Calculated properties

HgGa4As4Se in R3m; r2SCAN+rVV10; mean atomic volume: 24 A^3/atom
Ga10Ge2O19 in Pm; r2SCAN meta-GGA; mean atomic volume: 13 A^3/atom
UNiCuSi2 in I-4m2; r2SCAN meta-GGA; mean atomic volume: 15 A^3/atom
KGe3AsP2 in No. 26; r2SCAN+rVV10; mean atomic volume: 26 A^3/atom
zircon-type ScVO4 in I41/amd; r2SCAN meta-GGA; mean atomic volume: 12 A^3/atom [experiment: volume 11.72 Å³/atom (diffraction)]
cobalt ludwigite (Co3O5B); r2SCAN+U; mean atomic volume: 9 A^3/atom [experiment: volume 9.17 Å³/atom (diffraction)]
Cu2ZnGeTe4 in I-42m; r2SCAN+rVV10; mean atomic volume: 27 A^3/atom
Y8Ti4Sn3GeO28 in P2/m; r2SCANh; mean atomic volume: 12 A^3/atom
GaSmSb2 in No. 20; r2SCAN+rVV10; mean atomic volume: 26 A^3/atom [experiment: volume 25.77 Å³/atom (295 K, diffraction)]
TaZrSi in No. 139; r2SCAN meta-GGA; mean atomic volume: 18 A^3/atom
IrTi15Si16 in No. 8; r2SCAN meta-GGA; mean atomic volume: 15 A^3/atom
Pd9Ba2Sb3 in No. 15; r2SCAN meta-GGA; mean atomic volume: 20 A^3/atom
Zr2PSe2 in No. 166; r2SCAN+D4; mean atomic volume: 23 A^3/atom
β-Zn2P2O7 in C2/m; HSE06 hybrid DFT; mean atomic volume: 11 A^3/atom [experiment: Zn2P2O7 (C2/c): volume 11.02 Å³/atom (350 K, diffraction)]
NiTaP in No. 62; r2SCAN meta-GGA; mean atomic volume: 13 A^3/atom
Lu2NiMnO6 in P21/c; r2SCAN+U+rVV10; mean atomic volume: 10 A^3/atom
B20 RuGe in No. 198; r2SCAN meta-GGA; mean atomic volume: 14 A^3/atom
TiZr in No. 221, spin polarization neglected; r2SCAN+rVV10; mean atomic volume: 20 A^3/atom
zinc-blende InP in F-43m; HSEsol; mean atomic volume: 25 A^3/atom [experiment: volume 25.41 Å³/atom (diffraction)]
Sr2CaF6 in Immm; r2SCAN+rVV10; mean atomic volume: 15 A^3/atom
Al4GaSb5 in No. 44; r2SCAN meta-GGA; mean atomic volume: 29 A^3/atom
RuCoSrO5 in No. 15; r2SCAN+U; mean atomic volume: 13 A^3/atom
ZrNi2Rh in P4/mmm; r2SCAN meta-GGA; mean atomic volume: 14 A^3/atom
alpha-Ga4GeO8; HSE06 hybrid DFT; mean atomic volume: 11 A^3/atom [experiment: volume 10.84 Å³/atom (diffraction)]